According to r2SCAN, RbAgI2 in P-3m1 (at 3 GPa) (remark: without LO-TO splitting) has a highest zone-center phonon of 121 cm⁻¹.
At the PET-OMat-S (machine-learned potential) level, Hf4AlN3 in P6_3/mmc (remark: without LO-TO splitting) shows a highest zone-center phonon of 538 cm⁻¹.
At the PBE level, Bi in P4/nmm (at 4.5 GPa) (remark: without LO-TO splitting) shows a highest zone-center phonon of 80 cm⁻¹. In the lab, Bi (phase not stated) at ambient pressure shows a highest zone-centre phonon of 97 cm⁻¹ (single crystal, A1g mode, Raman spectroscopy).
At the PBE level, linzhiite (iron disilicide) (uniaxial strain ∥ [100]: -1.5%) (remark: without LO-TO splitting) shows a highest zone-center phonon of 541 cm⁻¹.
At the PET-OMat-S (machine-learned potential) level, CoCuGa3 in P3m1 (remark: without LO-TO splitting) shows a highest zone-center phonon of 254 cm⁻¹.
According to bond-order (force field), CdZnTe2 in P-4m2 (-1% uniaxial strain along [100]) (remark: without LO-TO splitting) has a highest zone-center phonon of 237 cm⁻¹.
According to PBEsol, SnSi2C3 in Cmc2_1 (remark: without LO-TO splitting) has a highest zone-center phonon of 824 cm⁻¹.
At the PBEsol level, ordered Sc0.8Al0.2N in Immm (remark: without LO-TO splitting) shows a highest zone-center phonon of 690 cm⁻¹.
According to PET-OMat-S (machine-learned potential), PZO (PbZrO3) in Amm2 (at a pressure of 1.5 GPa) (remark: without LO-TO splitting) has a highest zone-center phonon of 544 cm⁻¹.
According to PBEsol, magnesite (MgCO3) in R-3c (remark: without LO-TO splitting) has a highest zone-center phonon of 1448 cm⁻¹. As measured, MgCO3 (R-3c) has a highest zone-centre phonon of 1446 cm⁻¹ (single crystal, Raman).
According to optB88-vdW, PbFCl-type BaFBr (remark: without LO-TO splitting) has a highest zone-center phonon of 263 cm⁻¹.
At the PBE level, cubic zirconium dioxide in Fm-3m (remark: without LO-TO splitting) shows a highest zone-center phonon of 546 cm⁻¹. As measured, ZrO2 (monoclinic, P21/c) has a highest zone-centre phonon of 753 cm⁻¹ (powder, Raman spectroscopy).